Task: estimate the PBEsol result for Si₃Ge₅ in R3m (biaxially strained by +3% in the (0001) plane).
Answer: computed energy gap 0.00 eV

In the lab, Ni (Fm-3m) shows a volume of 10.94 Å³/atom (diffraction).
Q: What does PBEsol give for Ni in I4/mmm?
A: The volume per atom is 10.5 Å³/atom.

Task: estimate the r2SCAN+rVV10 result for Ba2NiCu3Si2 in P3m1.
Answer: electronic DOS in a window of about ±0.2 eV centered on the Fermi energy 0.394 states/eV per atom

Task: estimate the RPA@PBEsol result for PdNi₄ in C2/m (remark: doubtful: it includes the strain energy of another functional's geometry).
Answer: enthalpy of formation -0.02 eV/atom

Q: What does GLLB-SC give for SrPdBr₆ in R3̄m?
A: The hole effective mass mh* harmonically averaged over directions is 2.527 m0.

Q: What does r2SCANh give for CS₁₄ in R3̄m?
A: The computed smallest direct gap is 3.596 eV.

Q: What does rVV10 give for SnTaNbTe₆ in Cm (remark: doubtful)?
A: The electronic DOS in a window of about ±0.2 eV centered on the Fermi energy is 0.399 states/eV per atom.

Task: estimate the HSE06 result for TaRuFeTl in F4̄3m.
Answer: volume per atom 15.3 Å³/atom

As measured, ZnMoO4 (P2/c) has an optical gap of 3.17 eV (at an unstated temperature, by optical absorption, on a powder of microcrystals).
Task: estimate the MS-PBEl result for ZnMoO₄ in P2/c.
Answer: computed smallest direct gap 2.554 eV

Q: What does vdW-DF-cx give for C₁₈H₁₀Cl₂O₂S₂ in P1̄ (2 GPa)?
A: The hole effective mass mh* harmonically averaged over directions is 4.629 m0.

Task: estimate the r2SCAN+D3(BJ) result for Rn in Fm-3m (started as R-3m).
Answer: volume per atom 66.2 Å³/atom

Q: What does MACE-MPA-0 (machine-learned potential) give for Ca₅BiPO₂ in Cm?
A: The lowest zone-center optical phonon frequency (negative if imaginary) is 65.50 1/cm.